Simulation summary

With DFT-LDA, we obtain for Ti2Al2C3 (C2/m) (on the lattice of Hf2Al2C3) a calculated E_gap of 0.00 eV. With MACE-MPA-0 (machine-learned potential), we obtain for SrB2PbO6 (R-3) a G_VRH of 39.67 GPa, an aggregate Young's modulus Y (VRH) of 104.0 GPa, a single-crystal elastic constant C11 of 182.8 GPa, a single-crystal elastic constant C12 of 71.43 GPa, a single-crystal elastic constant C13 of 59.25 GPa and a single-crystal elastic constant C33 of 109.5 GPa. With MACE-MPA-0 (machine-learned potential), we obtain for Fe3Cd2B2 (Cmmm, No. 65) (remark: without LO-TO splitting) an ω_max(Γ) of 871 cm-1. Calculations on In7Te10 (R32) (at 6 GPa) with SevenNet-l3i5 (machine-learned potential) yield a V/N of 31.1 Å3/atom. Measurements on In7Te10 (R32) at ambient pressure find a volume of 35.52 Å³/atom (diffraction). Calculations on Rb2FeF5 (P4/mmm, No. 123) (+3% [001] uniaxial strain) with DD-r²SCANH yield a largest atomic spin magnetic moment of 4.471 μB. Measurements on unstrained Rb2FeF5 (Pnma) find an ordered moment of 3.5 μB (for Fe, 0 K, neutron diffraction). With DFT (r2SCAN), we obtain for In6P4SbAs (C222, No. 21) a formation energy per atom of -0.33 eV/atom. Calculations on SrYF5 (P4/mmm, No. 123) (keeping the SrLaF5 lattice) with DFT (PBEsol) yield an electron effective mass of 0.54 m0. Calculations on Fe3Al2Ga (P-3m1, No. 164) with DFT (r2SCAN) (remark: doubtful; without LO-TO splitting) yield an ω_max(Γ) of 338 cm-1. With hybrid DFT (HSE06), we obtain for UPSe (P4/nmm, No. 129) a mean density of states in a window of roughly ±0.2 eV centred on E_F of 0.270 states/eV per atom, a degree of spin polarisation around E_F of 31.54 % and a largest atomic spin magnetic moment of 1.998 μB. As measured, it has an ordered moment of 1.4 μB (ZrSiS type, for U). With r²SCAN+SOC, we obtain for HfFe2 (Fd-3m) (spins parallel) a calculated E_gap of 0.00 eV. Calculations on ilmenite ZnSnO3 (-2% [0001] uniaxial strain) with DFT (PBEsol) yield an electron effective mass of 0.19 m0. With DFT (r2SCAN), we obtain for SrPtGa2Ge (I4mm, No. 107) (P = 10 GPa) a V/N of 18.5 Å3/atom. With SevenNet-l3i5 (machine-learned potential), we obtain for Ti2Nb2CoAl7 (Imm2) a V/N of 15.4 Å3/atom. With DFT (r2SCAN), we obtain for CoNi7B4 (Cmm2) a formation energy per atom of -0.27 eV/atom. With r²SCAN+rVV10, we obtain for AgSbO2 (Pma2, No. 28) (remark: doubtful: it includes the strain energy of another functional's geometry) a formation energy per atom of -0.95 eV/atom. With AM05, we obtain for TaRhAl5 (P4/mmm, No. 123) (keeping the ZrRhAl5 lattice) a mean density of states in a window of roughly ±0.2 eV centred on E_F of 0.486 states/eV per atom.